## indium gallium phosphide InGa2P3 (P3m1), biaxially strained by -3.6% in the (11-20) plane
GW (G0W0@LDA) results
calculated band gap: 1.40 eV

## rock-salt ClLi, biaxially strained by +4.5% in the (110) plane
GW (G0W0@PBEsol) results
calculated band gap: 8.39 eV
measured: unstrained ClLi (Fm-3m): band gap = 9.4 eV

## vanadium tantalum oxide VTaO4 (I-4m2), opposite spins on successive (101) layers
GGA-PBEsol results
largest spin moment on one atom: 1.626 μB
energy relative to the ferromagnetic start: 58.60 meV per V atom

## fcc Pt
GGA-PBE results
density: 20.74 g/cm³
mean distance to the nearest neighbour: 2.806 Å
lattice constant a: 3.968 Å
mean distance from the Pt site to its 12 nearest neighbours: 2.806 Å
measured: density = 21.5 g/cm³ (native platinum), a = 3.92 Å (fcc)

## molybdenum niobium nitride MoNb2N3 (P4/mmm)
revPBE results
remark: doubtful: it includes the strain energy of another functional's geometry
formation energy: -0.71 eV/atom

## GeO8Si2Sn (Cmm2), -3% uniaxial strain parallel to [100]
GGA-PBEsol results
calculated band gap: 2.24 eV

## MoPtSe3Te, two-dimensional crystal
HSE06@PBE results
remark: doubtful
electron affinity: 4.87 eV

## Ta2NbSbO10 (Pm), +2% uniaxial strain along [100], other dimensions held
GGA-PBE results
mean distance to the nearest neighbour: 1.912 Å
shortest distance from Ta to its first shell of neighbours: 1.848 Å
longest distance from Ta to its first shell of neighbours: 2.251 Å